First-principles data

- alpha-Si$_3$N$_4$: r²SCAN theoretical band gap E$_g$ 5.3 eV; vs lab value: optical gap = 5.6 eV (powder, diffuse reflectance edge)
- GeTa$_2$C$_2$Sn (No. 156): LDA theoretical band gap E$_g$ 0.0 eV
- molybdenum zirconium nitride MoZrN$_2$ (No. 123): PW91 theoretical band gap E$_g$ 0.0 eV
- HfO2 (Pca21), -2.4% uniaxial strain along [010]: HSE06@PBE theoretical band gap E$_g$ 6.3 eV; vs lab value: unstrained HfO2 (amorphous): band gap = 5.7 eV (electron energy loss spectroscopy)
- intermetallic CaY (No. 221): r²SCAN theoretical band gap E$_g$ 0.0 eV
- lithium indium selenide LiInSe$_2$ (No. 33), under biaxial strain of -1% in the (010) plane: r2SCAN+rVV10 theoretical band gap E$_g$ 2.2 eV; vs lab value: unstrained LiInSe2 (orthorhombic, Pna21): band gap = 2.86 eV (direct)
- sodium lithium aluminum sulfide NaLiAl$_2$S$_4$ (No. 20): PBE theoretical band gap E$_g$ 3.5 eV
- InGa6Sb7 (Imm2), +1.5% uniaxial strain along [010]: PBEsol theoretical band gap E$_g$ 0.0 eV
- delta-SnAu (No. 194): optB88-vdW theoretical band gap E$_g$ 0.0 eV; vs lab value: band gap = 0 eV (B8_1, a metal, no gap)
- ZnSiP2 (Pmm2): revPBE theoretical band gap E$_g$ 0.8 eV; vs lab value: ZnSiP2 (chalcopyrite, I-42d): band gap = 2.15 eV (single crystal, 77 K, pseudodirect, lowest of three valence bands, polarized optical absorption)
- SnSiO$_4$ (No. 109), constrained to the SiGeO$_4$ lattice: r2SCAN+rVV10 theoretical band gap E$_g$ 5.2 eV
- cadmium tin oxide CdSnO$_2$ (No. 99), under 0.5 GPa pressure: LDA theoretical band gap E$_g$ 0.3 eV
- Mg$_2$SSe (No. 115), under biaxial strain of +2.4% in the (001) plane: HSE06@PBE theoretical band gap E$_g$ 3.6 eV
- ScSr$_2$S$_3$F (No. 107), under 4.5 GPa pressure: revPBE theoretical band gap E$_g$ 1.7 eV
- Sb2Te3, sheet: HSE06 theoretical band gap E$_g$ 1.0 eV
- GeBi$_4$Te$_7$ (No. 164): rVV10 theoretical band gap E$_g$ 0.4 eV; vs lab value: band gap = 0.21 eV (powder, temperature dependence of resistivity in the intrinsic region)